First-principles data

When AlSbTeZn in No. 25 is calculated with r²SCAN, the shear elastic modulus is 28 GPa and the modulus of elasticity in tension is 71 GPa.
We ran Boltzmann equation in PET-MAD, on a structure that the potential relaxed and DFT didn't on FeSe$_{2}$ in No. 205 (temperature: 300) and found that its wave-like tunneling fraction of κ$_{L}$ at 300 K from the Boltzmann transport equation with a machine learning potential is 2.00 %, its MLIP-BTE ratio of four-phonon to total scattering for heat-conducting modes at T = 300 K is 5.0 %, its thermal-conductivity-weighted median phonon mean free path at 300 K from the BTE with a machine-learning interatomic potential is 41.0 nm, its lattice thermal conductivity along the a axis at 300 K from the Boltzmann transport equation with a machine learning interatomic potential is 23.32 W/m-K, its lattice thermal conductivity along the b axis at 300 K from the Boltzmann transport equation with a machine-learning potential is 23.32 W/m-K and its κ$_{L}$,c(300 K) from MLIP + phonon BTE is 23.32 W/m-K. Experiment gives FeSe2 (Pnnm) a thermal conductivity of 7.96 W/(m K) (polycrystal, 99.7% dense, 300 K, less the electrons' part, laser flash).
When the (02-21) surface of ferroelectric LiNbO3 in R3c is calculated with r²SCAN, the E$_{surf}$ is 1.17 J m-2.
When ErGa$_{3}$Os in No. 221 is calculated with r²SCAN (remark: 4f moments left out), the magnetic moment is 0.00 Bohr magnetons per atom.
When Hf$_{3}$O$_{8}$Zr in No. 3 is calculated with HSE, the calculated minimum direct energy gap is 6.25 eV.
We ran GGA-PBEsol on Pd3AgBi in P21/m and found that its formation energy is -0.19 eV atom⁻¹.
We ran r²SCAN on Mg$_{5}$Zn$_{6}$ in No. 65 and found that its B$_{0}$ is 60 GPa.
When Hf$_{4}$MgN$_{5}$ in No. 87 is calculated with GGA-PBEsol, the cell volume per atom is 11.2 Å^3/atom.
We ran Boltzmann equation in the hybrid HSE06 on Hg$_{2}$Se$_{3}$Zn in No. 44 (temperature: 300) and found that its avg. phonon linewidth/frequency (300 K, BTE, HSE06) is 4.61 % and its fractional contribution of the wave-like channel to κ$_{ph}$ at T = 300 K (BTE, HSE06 force constants) is 6.21 %.
When Cl$_{6}$Mg$_{2}$V in No. 12 is calculated with r2SCAN+U+rVV10, the theoretical density is 2.62 g/cc and the energy above the convex hull of competing phases is 0 meV/atom.
We ran r²SCAN on Be$_{2}$NiRh in No. 225 and found that its shear elastic modulus is 121 GPa and its modulus of elasticity in tension is 306 GPa.
We ran r²SCAN on Ca6RhPt in P-31c and found that its lowest principal value of ρ$_{e}$-ph at 300 K from the r2SCAN functional is 25.04 μΩ·cm.
We ran linear response in PBEsol on CHg$_{2}$Th$_{3}$ in No. 59 and found that its λ$_{ep}$ is 0.51.
When CdMg$_{4}$Se$_{5}$ in No. 156 is calculated with derived from AMSET without the carriers' screening of phonons (r2SCAN's bands fitted to HSE06's, with spin-orbit coupling), and from the phonons' Boltzmann equation (r2SCAN+rVV10), the maximum n-type thermoelectric figure of merit at 900 K (κ$_{L}$ scaled from 300 K) is 0.086.
When delafossite AgInO$_{2}$ in No. 166 is calculated with r2SCANh, the static relative permittivity is 8.1.
We ran r2SCANh on Ca$_{2}$Li$_{4}$MgN$_{6}$Si$_{2}$ in No. 12 and found that its formation energy is -1.15 eV atom⁻¹.